First-principles data

Compound & Space group & System & Method & Remark & Result & expt. \\
\hline
zincochromite (Cr$_{2}$ZnO$_{4}$) & - & +2.4% (001) biaxial strain, out-of-plane dimension fixed & DFT (r2SCAN) & not the ground state & net moment 0.9 μB/atom & - \\
SnTi$_{2}$Pb$_{3}$O$_{9}$ & P4mm & biaxial ε$_{∥}$ = -1.6%, (001) plane & DFT (PBEsol) & - & volume 13 Å³/atom & - \\
ZnMnSb$_{2}$O$_{7}$ & C2 & under uniaxial strain of -0.8% in the [010] direction & SevenNet-0 (machine-learned potential) & - & volume 15 Å³/atom & - \\
ordered Sc$_{0.2}$Ga$_{0.4}$Al$_{0.4}$N & P1 & - & PET-OMat-S+D3(BJ) (machine-learned potential) & - & shear modulus (Hill average) 152.0 GPa; Young's modulus (Hill average) 370.9 GPa; highest zone-centre vibration of the computed cell 742.9 cm⁻¹; energy relative to the C2/m order 9.599 meV/atom; Poisson's ratio (Hill average) 0.220; longitudinal speed of sound in a polycrystal 8.814 km/s & - \\
ordered Ga$_{0.5}$Al$_{0.5}$N & R$\bar{3}$m & - & DFT (PBEsol) & - & lowest optical phonon at the zone centre (negative if imaginary) 194.6 cm⁻¹; mean electronic relative permittivity 6.321 & Ga0.5Al0.5N (alloy, P63mc): electronic permittivity = 4.4 (film, in the basal plane, infrared ellipsometry) \\
Cu2ZnGeTe4 & I-42m & +0.8% biaxial strain in the (001) plane & PET-OMat-S (machine-learned potential) & - & volume 28 Å³/atom & - \\
TiO$_{2}$-II & Pbcn & under uniaxial strain of -0.8% in the [001] direction & hybrid DFT (HSE06) & - & calculated smallest direct gap 4.208 eV & unstrained TiO2 (anatase, I41/amd): smallest direct gap = 3.5 eV \\
ordered In$_{0.5}$Ga$_{0.5}$S$_{0.125}$Se$_{0.875}$ & P3m1 & - & PBE+D3(BJ) & - & energy of formation -0.5 eV/atom & - \\